First-principles data

Ti5Pt3 (P4/mmm) | DFT-r2SCAN | calculated E$_g$: 0.00 eV
Zr2WGe6 (C222) | DFT-HSE06 | calculated E$_g$: 0.00 eV
stannite Cu$_2$ZnGeSe$_4$, biaxial ε$_∥$ = +2%, (100) plane | DFT (LDA) | calculated E$_g$: 0.00 eV [measured: unstrained Cu2ZnGeSe4 (phase not stated): band gap = 1.63 eV (direct)]
Nb$_2$Si$_2$CGe$_3$ (Cmm2, No. 35), using the Pb$_2$Si$_2$CGe$_3$ cell parameters | r2SCAN+rVV10 | calculated E$_g$: 0.00 eV
SnSe$_2$ (R-3m, No. 166) | r2SCAN+D3(BJ) | calculated E$_g$: 0.57 eV [measured: SnSe2 (P-3m1): band gap = 1.0 eV (n-type)]
SbNbO$_4$ (Cmc2$_1$, No. 36) | B3LYP | calculated E$_g$: 3.61 eV [measured: SbNbO4 (Pna21): band gap = 3.1 eV (powder)]
Ti$_4$GaSiC$_2$ (P-6m2, No. 187), using the Ti$_4$CdSiC$_2$ cell parameters | HISS | calculated E$_g$: 0.00 eV
Zr$_2$C (P-3m1, No. 164) | DFT-HSE06 | calculated E$_g$: 0.00 eV
marcasite-type RhN$_2$ | HSE12 | calculated E$_g$: 0.00 eV
W$_5$S$_6$ (P-31c, No. 163), using the Cr$_5$S$_6$ cell parameters | DFT-HSE06 | calculated E$_g$: 0.00 eV
Zn$_5$HgSSe$_5$ (R3, No. 146) | AM05 | calculated E$_g$: 0.84 eV
C$_2$HgN$_2$S$_2$ (Cmce, No. 64) | rev-vdW-DF2 | calculated E$_g$: 1.60 eV
NiPd$_5$Si$_3$ (I-4m2, No. 119), uniaxially strained by -1.5% along [100], zero transverse strain | DFT-HSE06 | calculated E$_g$: 0.00 eV
Zr$_3$NbAl$_2$C$_2$ (P3m1, No. 156), biaxial ε$_∥$ = +2%, (0001) plane | DFT (LDA) | calculated E$_g$: 0.00 eV
rock-salt TlCl, (110) in-plane biaxial strain of +2%, no out-of-plane cell relaxation | GW (G₀W₀@r2SCAN) | calculated E$_g$: 3.91 eV [measured: unstrained TlCl (Pm-3m): band gap = 3.2 eV (single crystal, luminescence excitation spectra)]
PdSe (R-3m) | HISS | calculated E$_g$: 0.00 eV [measured: PdSe (P42/m): band gap = 0.2 eV (thermal gap)]
PbGe9 (I-4m2), +0.5% biaxial strain in the (100) plane | DFT (LDA) | calculated E$_g$: 0.00 eV
YGaF$_6$ (Fm-3m, No. 225) | DFT-HSE06 | calculated E$_g$: 8.97 eV
C$_8$H$_6$Br$_4$ (P-1, No. 2) | PBE0 | calculated E$_g$: 4.65 eV
B-Ta$_2$O$_5$ (C2/c, No. 15) | WC | calculated E$_g$: 3.06 eV [measured: Ta2O5 (phase not stated): band gap = 4.0 eV]
Ba$_2$SiGeTe$_6$ (P-1, No. 2), ordered, space group P-1, 100% unlike pairs | DFT-PBEsol | calculated E$_g$: 0.56 eV
C2CuN2Se2 (C2/m) | r2SCAN+D3(BJ) | calculated E$_g$: 0.00 eV
weberite-type Na$_2$NiCrF$_7$, biaxial ε$_∥$ = -0.5%, (001) plane | DFT-PBEsol | calculated E$_g$: 1.11 eV
Cd$_7$Cu (Fmmm, No. 69) | DFT-HSE06 (remark: doubtful: it relaxed to a cell whose proportions differ from the given one's by over 8%) | calculated E$_g$: 0.00 eV
Mg$_2$Ge$_3$ (Pnnm, No. 58) | DFT-r2SCAN | calculated E$_g$: 0.00 eV
GeSbTe$_3$ (R3m, No. 160) | DFT (LDA) | calculated E$_g$: 0.00 eV
Ga$_4$C$_2$SSe (I-4, No. 82) | DFT-HSE06 | calculated E$_g$: 2.25 eV
CO$_2$-I, at a pressure of 0.5 GPa | HSEsol | calculated E$_g$: 8.55 eV
Ba$_2$SrHgO$_4$ (P2/m, No. 10) | PBEsol+SOC | calculated E$_g$: 1.23 eV
Mg$_5$ZnS$_4$TeSe (Pm, No. 6) | DFT-r2SCAN | calculated E$_g$: 2.02 eV
SrZrTeO$_6$ (P312, No. 149) | HLE17 | calculated E$_g$: 3.39 eV
C$_2$N$_2$ (Pbca, No. 61), biaxial ε$_∥$ = -2%, (001) plane | HSE06+D3 | calculated E$_g$: 6.32 eV